Calculated properties

Be2C (#225), (001)-plane biaxial strain: -1.6% by DFT (PBE) -> average volume per atom 6.6 Å³ per atom; vs experimental value: unstrained Be2C (Fm-3m): volume = 6.77 Å³/atom (diffraction)
Ga4P3N (#215) by PET-MAD-S 1.6 (machine-learned potential) -> average volume per atom 17.7 Å³ per atom
MoTaCN (#156) by PET-OMat-S (machine-learned potential) -> average volume per atom 10.5 Å³ per atom
In4P3Bi (P-43m) by DFT-LDA -> average volume per atom 27.3 Å³ per atom
AuSn2 (#225) by r2SCAN meta-GGA -> average volume per atom 25.3 Å³ per atom; vs experimental value: AuSn2 (Pbca): volume = 23.88 Å³/atom (diffraction)
rock-salt LiCl (#225), pressure: 2 GPa by DFT (PBEsol) -> average volume per atom 15.5 Å³ per atom; vs experimental value: LiCl (Fm-3m) at ambient pressure: volume = 17.00 Å³/atom (diffraction)
LaPb3 (#221) by PET-OMAD-S (machine-learned potential) -> average volume per atom 29.5 Å³ per atom; vs experimental value: volume = 29.52 Å³/atom (diffraction)
ZnInGaSe4 (I-4) by DFT (PBEsol) -> average volume per atom 24.9 Å³ per atom
RuWMo2 (#225) by r2SCAN meta-GGA -> average volume per atom 15.3 Å³ per atom
xenotime-type LuPO4, pressure: 3 GPa by DFT (PBE) -> average volume per atom 11.7 Å³ per atom; vs experimental value: LuPO4 (I41/amd) at ambient pressure: volume = 11.44 Å³/atom (298 K, diffraction)
Cr3Si-type V3Ge by MS2 -> average volume per atom 13.2 Å³ per atom; vs experimental value: volume = 13.55 Å³/atom (diffraction)
wurtzite CuCl (P63mc) by PET-OMAD-S (machine-learned potential) -> average volume per atom 18.5 Å³ per atom; vs experimental value: volume = 21.25 Å³/atom (diffraction)
AlBN2 (#156), (10-10)-plane biaxial strain: +2.4% by DFT (PBEsol) -> average volume per atom 8.5 Å³ per atom
LuOF (#166) by PET-OMAD-S (machine-learned potential) -> average volume per atom 12.7 Å³ per atom
MgSnO2 (#115) by MACE-MPA-0 (machine-learned potential) -> average volume per atom 15.6 Å³ per atom
AlB2-type YB2 (#191), (10-10)-plane biaxial strain: +0.75% by r2SCAN meta-GGA -> average volume per atom 12.3 Å³ per atom; vs experimental value: unstrained YB2 (P6/mmm): volume = 11.98 Å³/atom (diffraction)
ScAlN2 (R-3m) by r2SCAN+rVV10 -> average volume per atom 9.8 Å³ per atom
ordered GaP0.5As0.5 (#166) by MACE-MPA-0 (machine-learned potential) -> average volume per atom 17.8 Å³ per atom
AgAl3 (#139) by DFT (PBEsol) -> average volume per atom 16.4 Å³ per atom
Hf (Fm-3m) by WC -> average volume per atom 21.5 Å³ per atom; vs experimental value: Hf (P63/mmc): volume = 22.38 Å³/atom (diffraction)
bcc Rb by DFT (PBEsol) -> average volume per atom 86.4 Å³ per atom; vs experimental value: volume = 88.56 Å³/atom (90 K, diffraction)
cubic Rb2Se by DFT (PBEsol) -> average volume per atom 41.8 Å³ per atom; vs experimental value: volume = 42.97 Å³/atom (diffraction)
epsilon-HfH2, (001)-plane biaxial strain: +1.6% by DFT (PBEsol) -> average volume per atom 8.6 Å³ per atom; vs experimental value: unstrained HfH2 (I4/mmm): volume = 8.77 Å³/atom (diffraction)
B2 RuAl by RPBE -> average volume per atom 13.8 Å³ per atom; vs experimental value: volume = 13.39 Å³/atom (diffraction)